DFT results

crystal  space group  case  method  remark  result  expt.
Ni3Sn2S2  R-3m  -  PBE  -  mass density 6.721 g/cm3; mean distance to the closest neighbouring atom 2.346 Å; lattice parameter a 5.562 Å; unit cell dimension c 13.21 Å; avg. distance from Sn to its 6 NNs 2.753 Å  density = 6.97 g/cm³ (rhombohedral, calculated from X-ray cell), a = 5.465, c = 13.196 Å (powder X-ray diffraction)
Zn2SiGeP4  I-4  -  LDA  -  mass density 3.938 g/cm3; mean distance to the closest neighbouring atom 2.273 Å; lattice parameter a 5.341 Å; unit cell dimension c 10.51 Å; avg. distance from Ge to its 4 NNs 2.319 Å; avg. distance from Si to its 4 NNs 2.246 Å  -
zinc-blende ZnS  -  neutral O interstitial, 32-atom host supercell  mBJ  -  computed widest band gap in the vicinity of the Fermi level 3.561 eV; computed HOMO-LUMO gap 3.561 eV  undoped ZnS (zincblende, F-43m): band gap = 3.7 eV (300 K)
Mo2S3Se  Pm  isolated sheet, 2 layers thick  r2SCAN  -  average electron effective mass 0.48 m₀  -
Al (aluminum)  -  slab cut parallel to the (110) plane, slab thickness of about 10 Å  PBE  -  electron work function 3.97 eV  -
CdO  F-43m  -  SevenNet-0 (machine-learned potential)  -  cell volume per atom 17.1 A^3/atom  CdO (Fm-3m): volume = 12.95 Å³/atom (diffraction)
TaVC  P3m1  (11-20) surface, 4.5 Å film  r2SCAN  doubtful: it includes the strain energy of another functional's geometry  surface energy per unit area 3.54 J m⁻²  -
TlSbSn2O6  Amm2  -  PBEsol  -  computed VBM–CBM gap 0.84 eV  -
Si5C  I-4m2  Ge substituting for Si (site 2 of 3), 1 in 45  WC  doubtful: it includes the strain energy of another functional's geometry  ΔE_sub 0.20 eV  -
HfGeO4 (hafnium germanate)  Fmmm  -  HSE06@PBE  -  computed VBM–CBM gap 5.72 eV  -
(110)-oriented Mg3ZnS4 surface  P4/mmm  12.7 Å thick film  RPBE  doubtful: it includes the strain energy of another functional's geometry  surface energy per unit area 0.26 J m⁻²  -
(010)-oriented In3PAsSb surface  Imm2  4.4 Å thick film  PBEsol+D3(BJ)  -  CBM depth below vacuum 3.68 eV  -